Computed values

1. RbBe2(BO3)F2 (R-3c): DFT-r2SCAN volume 12.5 Å³ per atom [observed: RbBe2(BO3)F2 (C2): volume = 12.54 Å³/atom (diffraction)]
2. CsIrO4 (C2/c): DFT-r2SCAN volume 21.1 Å³ per atom
3. GaMn$_{3}$N (Pm-3m): DFT-r2SCAN volume 12.7 Å³ per atom [observed: volume = 11.85 Å³/atom (diffraction)]
4. Zr3Pt3Sb4 (I-43d): DFT-r2SCAN volume 21.1 Å³ per atom
5. MgB4 (Imma): DFT-r2SCAN volume 8.5 Å³ per atom [observed: MgB4 (Pnma): volume = 9.04 Å³/atom (diffraction)]
6. OPb (P-43m): r2SCAN+rVV10 volume 18.6 Å³ per atom [observed: OPb (P4/nmm): volume = 19.88 Å³/atom (300 K, diffraction)]
7. ε-FeSi (P2$_{1}$3): r2SCAN+rVV10 volume 10.8 Å³ per atom
8. AgInLa$_{2}$ (Fm-3m): DFT-r2SCAN volume 29.8 Å³ per atom
9. CaMgNi$_{4}$ (F-43m): DFT-r2SCAN volume 13.9 Å³ per atom
10. Al3O3N (R-3m): DFT-PBE volume 9.3 Å³ per atom
11. Br$_{4}$GeMg$_{2}$Te (P-3m1): r2SCAN+rVV10 volume 27.3 Å³ per atom
12. scheelite-type BaMoO4 (I41/a): DFT-r2SCAN volume 16.8 Å³ per atom [observed: volume = 16.67 Å³/atom (298 K, diffraction)]
13. Hg$_{3}$S$_{4}$Tl$_{2}$ (C2/c): r2SCAN+rVV10 volume 25.4 Å³ per atom [observed: volume = 25.07 Å³/atom (293 K, diffraction)]
14. Be2V3F13 (R-3m): r2SCAN+U volume 20.0 Å³ per atom
15. Na2CuAlP2 (Ibam): DFT-r2SCAN volume 17.9 Å³ per atom
16. CoNiSn (P6$_{3}$/mmc): DFT-r2SCAN volume 13.8 Å³ per atom [observed: volume = 12.76 Å³/atom (diffraction)]